Ba3Si (Cmcm)
functional: r²SCAN+rVV10
site magnetic moment (max.): 0.08 μ_B
magnetization: 0.00 T

half-Heusler ScPtSb (F-43m), (110) surface, atoms: as cut
functional: r²SCAN+rVV10
ionization energy (IE) calculated with a semilocal XC functional: 4.27 eV
χ (semilocal DFT): 3.52 eV

Ba₃Mg₄Ir₄ (I4/mmm)
functional: r²SCAN+rVV10
magnetic moment: 0.00 Bohr magnetons per atom

TlI-type SnS (010)
functional: r²SCAN+rVV10
remark: the crystal distorts in a learned potential
χ (semilocal DFT): 3.87 eV
ionization energy (IE) calculated with a semilocal XC functional: 3.95 eV
measured: SnS (Pnma): electron affinity = 3.65 eV (single crystal, 300 K, XPS and IPES), ionisation energy = 4.71 eV (single crystal, 300 K, XPS)

CaCu₉In₂ (310) (P4/mbm)
functional: r²SCAN
surface energy: 1.32 J m⁻²

Cs6Tl2YTe4F23 (C2/m)
functional: r²SCAN+rVV10
shear elastic modulus: 8 GPa
modulus of elasticity in tension: 22 GPa

CoB (I4₁/amd)
functional: r²SCAN
E_form: -0.25 eV per atom

MgCdAs₄ (F222)
functional: r²SCAN
hydrogenic acceptor ionization energy EA: 21.8 meV
acceptor Bohr radius: 22.8 Å
hydrogenic donor ionization energy ED: 12.5 meV
effective donor Bohr radius aD: 40.3 Å
static permittivity εs in the screened Coulomb potential of a point charge: 14.2

MnSb₂O₄ (P4₂/mbc)
functional: r²SCAN+U
shear elastic modulus: 17 GPa
modulus of elasticity in tension: 46 GPa

CsAs2Se3 (Pnma)
functional: r²SCAN+rVV10
shear elastic modulus: 12 GPa
modulus of elasticity in tension: 30 GPa

GdBi₇In₈S₂₄ (010) (Cm)
functional: r²SCAN
surface energy: 0.40 J m⁻²

InP (P4₂/mnm)
functional: HSE
calculated lowest direct bandgap: 1.56 eV
measured: InP (cubic (-43m), F-43m): band gap = 1.35 eV

beta-Y2Si2O7 (C2/m)
functional: r²SCAN
V/N: 13.0 Å³ per atom
measured: volume = 12.92 Å³/atom (280 K, diffraction)

HeY₂Si₂O₇ (C2)
functional: r²SCAN
V/N: 12.2 Å³ per atom

NaNi₂Al₂Ge₂SbO₁₂ (C2)
functional: r²SCAN+U
site magnetic moment (max.): 1.69 μ_B
magnetization: 0.00 T
energy gain of the FM state over the most stable alternative spin configuration: -1 meV per magnetic atom

LaNb₂O₆ (Pmma)
functional: a learned potential, on slabs that it relaxed and DFT didn't
weighted surface energy ⟨γ⟩ from the Wulff construction (slabs optimised with an ML potential, not with DFT): 1.28 J m⁻²
fractional contribution of the dominant facet family to the Wulff surface area, using MLFF-relaxed rather than DFT-relaxed slabs: 21 %
flatness of the Wulff polyhedron based on surface slabs relaxed only with a machine-learned force field: 1.01
Wulff shape elongation (MLIP-relaxed slabs, no DFT relaxation): 1.02
Wulff shape sphericity (MLIP-relaxed slabs, no DFT relaxation): 0.95

Ti₄TaC₅ (310) (I4/m)
functional: r²SCAN
surface energy: 1.71 J m⁻²

Sc5HfSe8 (Immm)
functional: r²SCAN
V/N: 22.6 Å³ per atom

Ca15Eu(O2)16 (Amm2)
functional: r²SCAN
density ρ: 3.62 g/cc
decomposition energy ΔEd (compound minus competing phases): 115 meV/atom
cohesive energy: 4.67 eV per atom

MgSiF₆ (R3̄)
functional: r²SCAN+U, scaled to measurement
Eem(Mn²⁺) from r²SCAN+U: 2.22 eV

N₂O (Pnma)
functional: r²SCAN+rVV10
ε_STH − ε_VBM: 0.50 eV
self-trapping energy for holes: 0.12 eV

NaInTe₂ (I4/mcm)
functional: HSE
E_form: -0.71 eV per atom

Cs2MgAgAs (Cmcm)
functional: r²SCAN
E_form: -0.46 eV per atom

orthorhombic MgSiN2 (Pna21)
functional: r²SCAN+rVV10
shear elastic modulus: 113 GPa
modulus of elasticity in tension: 283 GPa
measured: shear modulus = 113 GPa (powder), Young's modulus = 281 GPa (ceramic)

La₄Si₂O₈NF (P2₁)
functional: an estimate of Ce³⁺'s light (r²SCAN+U ΔSCF and a learned potential's force constants, scaled to measurement)
estimated photon energy of 5d → 4f emission from trivalent cerium: 2.48 eV

K₂Ba₂Ni₃TeO₁₂ (P3̄m1)
functional: r²SCAN+U
calculated lowest direct bandgap: 1.90 eV

Ba₃Tb₄O₉ (R32)
functional: HSE
remark: 4f levels left out
calculated band gap Eg: 4.69 eV

PbTa2O6 (P-31m)
functional: r²SCAN
magnetic moment: 0.00 Bohr magnetons per atom

BeF₂ (Cmcm)
functional: r²SCAN+rVV10
V/N: 17.9 Å³ per atom
measured: BeF2 (P6222): volume = 12.43 Å³/atom (diffraction)

AlNbO₃ (P6̄m2)
functional: r²SCAN
E_form: -2.93 eV per atom

BaTi₁₅C₁₂O₆ (C2/m)
functional: r²SCAN
incompressibility: 162 GPa

TaAg₆Al₂ (P4/nmm)
functional: r²SCAN
V/N: 16.9 Å³ per atom